DFT results

| Crystal | Space group | Case | Theory | Volume [Å³ per atom] | observed |
|---|---|---|---|---|---|
| Ruddlesden–Popper Ti2Sr3O7 | - | -0.8% uniaxial strain along [110] | DFT (PBE) | 13.2 | unstrained Ti2Sr3O7 (I4/mmm): volume 12.92 Å³/atom (diffraction) |
| MoNbGe2Si2 | F222 | -2.25% uniaxial strain along [100] | DFT (PBE) | 15.0 | - |
| strontium nitride bromide | R-3m | - | PET-MAD-S 1.6 (machine-learned potential) | 24.6 | volume 24.37 Å³/atom (diffraction) |
| NaH2AlCO5 | Imma | +1% uniaxial strain along [001] | PET-OMat-S (machine-learned potential) | 10.1 | unstrained NaH2AlCO5 (Imma): volume 9.84 Å³/atom (diffraction) |